Simulation summary

When GaPO4 [I-4, No. 82] (with the lattice vectors of AlPO4) is calculated with GGA-PBE, the shear modulus (Hill average) is 19.87 GPa, the Young's modulus (Hill average) is 46.88 GPa, the elastic constant C11 is 59.15 GPa, the elastic constant C12 is -10.72 GPa and the elastic constant C13 is 19.51 GPa.
When GeSSe [P3m1, No. 156] is calculated with PBE+D3(BJ), the shear modulus (Hill average) is 22.37 GPa, the Young's modulus (Hill average) is 56.47 GPa, the elastic constant C11 is 127.5 GPa, the elastic constant C12 is 42.72 GPa, the elastic constant C13 is 16.17 GPa and the elastic constant C33 is 34.15 GPa.
We ran SevenNet-l3i5 (machine-learned potential) on SrSnI2 [P-3m1] and found that its shear modulus (Hill average) is 6.04 GPa, its Young's modulus (Hill average) is 16.36 GPa, its elastic constant C11 is 27.25 GPa, its elastic constant C12 is 13.47 GPa, its elastic constant C13 is 12.41 GPa and its elastic constant C33 is 38.89 GPa.
When ZrSSe [P3m1, No. 156] is calculated with DFT-LDA, the shear modulus (Hill average) is 27.44 GPa, the Young's modulus (Hill average) is 66.71 GPa, the elastic constant C11 is 128.0 GPa, the elastic constant C12 is 26.82 GPa and the elastic constant C13 is 9.18 GPa.
When ZnSnPBi [I212121, No. 24] is calculated with GGA-PBEsol (remark: doubtful), the shear modulus (Hill average) is 21.64 GPa, the Young's modulus (Hill average) is 57.07 GPa, the Poisson's ratio (Hill average) is 0.319, the longitudinal speed of sound in a polycrystal is 3.569 km/s, the transverse speed of sound in a polycrystal is 1.840 km/s and the elastic Debye temperature is 203.1 K.
We ran MACE-MPA-0 (machine-learned potential) on Sn2Co2Cu3Ag [Amm2, No. 38] and found that its shear modulus (Hill average) is 38.65 GPa, its Young's modulus (Hill average) is 103.9 GPa, its Poisson's ratio (Hill average) is 0.344, its longitudinal speed of sound in a polycrystal is 4.181 km/s, its transverse speed of sound in a polycrystal is 2.039 km/s and its elastic Debye temperature is 279.0 K.
We ran SevenNet-0 (machine-learned potential) on RuNb3O8 [R-3] and found that its shear modulus (Hill average) is 65.17 GPa, its Young's modulus (Hill average) is 178.2 GPa, its elastic constant C11 is 316.8 GPa, its elastic constant C12 is 198.7 GPa, its elastic constant C13 is 158.7 GPa and its elastic constant C33 is 342.4 GPa.
When gamma-Ge3N4 [Fd-3m] is calculated with GGA-PBE, the shear modulus (Hill average) is 155.9 GPa, the Young's modulus (Hill average) is 370.7 GPa, the elastic constant C11 is 330.8 GPa, the elastic constant C12 is 132.5 GPa and the elastic constant C44 is 211.2 GPa. In experiments on Ge3N4 (Fd-3m), the shear modulus is 188 GPa (laser ultrasonics).
When TaTe4 [P4/mcc] is calculated with GGA-PBE, the shear modulus (Hill average) is 18.71 GPa, the Young's modulus (Hill average) is 46.86 GPa, the elastic constant C11 is 61.33 GPa, the elastic constant C12 is 20.51 GPa, the elastic constant C13 is 8.60 GPa and the elastic constant C33 is 86.43 GPa.
We ran MACE-MPA-0 (machine-learned potential) on ScBiO2Te [I4mm] and found that its shear modulus (Hill average) is 26.67 GPa, its Young's modulus (Hill average) is 71.91 GPa, its elastic constant C11 is 132.4 GPa, its elastic constant C12 is 65.56 GPa, its elastic constant C13 is 47.33 GPa and its elastic constant C33 is 127.2 GPa.
When Zn3Cd2S3Se2 [R3m, No. 160] is calculated with MACE-MPA-0 (machine-learned potential), the shear modulus (Hill average) is 20.95 GPa, the Young's modulus (Hill average) is 55.81 GPa, the elastic constant C11 is 84.43 GPa, the elastic constant C12 is 43.60 GPa, the elastic constant C13 is 34.16 GPa and the elastic constant C33 is 106.7 GPa.
We ran SevenNet-l3i5 (machine-learned potential) on NiIr2Fe [P4/mmm, No. 123] (remark: not the ground state) and found that its shear modulus (Hill average) is 96.76 GPa, its Young's modulus (Hill average) is 258.2 GPa, its elastic constant C11 is 417.5 GPa, its elastic constant C12 is 133.2 GPa, its elastic constant C13 is 231.3 GPa and its elastic constant C33 is 313.4 GPa.